Computed values

Q: What does r²SCAN+D3(BJ) give for monoclinic copper diselenite (C2/c, No. 15) (remark: not the ground state)?
A: The largest single-site spin moment (m_max) is 0.648 μ_B.
In the lab, it shows an ordered moment of 0.52 μB (for Cu, at 6 K, by neutron diffraction, on a single crystal).

Q: What does PBE+U give for Cs2KCr2F9 (P63/mmc)?
A: The largest single-site spin moment (m_max) is 2.890 μ_B.

Task: estimate the SCAN result for DyTaO4 (P2/c) (-3% uniaxial strain along [010], other dimensions held) (remark: not the ground state).
Answer: largest single-site spin moment (m_max) 4.906 μ_B

Task: estimate the PBE+U result for rhombohedral Ca3BiCoO6 (R-3c, No. 167).
Answer: largest single-site spin moment (m_max) 0.000 μ_B

Task: estimate the WC result for monoclinic Ca2Mn3O8 (C2/m, No. 12).
Answer: largest single-site spin moment (m_max) 2.710 μ_B
As measured, it has an ordered moment of 2 μB (for Mn, 4 K, neutron powder diffraction).

Task: estimate the r²SCAN+rVV10 result for goethite (HFeO2) (Pnma, No. 62).
Answer: largest single-site spin moment (m_max) 3.734 μ_B
As measured, HFeO2 (Pnma) has an ordered moment of 4 μB (α (goethite), for Fe).

Q: What does DFT-HSE06 give for cubic CsRbMnH6 (F-43m, No. 216) (lattice fixed to that of CsKMnH6)?
A: The largest single-site spin moment (m_max) is 2.400 μ_B.

Q: What does PBE0 give for trigonal HgMnSeTe (P3m1, No. 156)?
A: The largest single-site spin moment (m_max) is 4.513 μ_B.

Q: What does DFT-r2SCAN give for orthorhombic Sr2LaFe4O8 (Cmmm, No. 65)?
A: The largest single-site spin moment (m_max) is 3.860 μ_B.

Task: estimate the SCAN result for monoclinic TiHf2TaO8 (P2, No. 3).
Answer: largest single-site spin moment (m_max) 0.705 μ_B

Task: estimate the DFT-PBE result for tetragonal YFe4Sn4Ge2 (I-42m, No. 121).
Answer: largest single-site spin moment (m_max) 0.750 μ_B

Q: What does DFT (LDA) give for trigonal Fe3CoPtNi (P3m1, No. 156) ((0001)-plane biaxial strain: -1.5%)?
A: The largest single-site spin moment (m_max) is 2.335 μ_B and the strain-induced change in total energy is 6.990 meV atom⁻¹.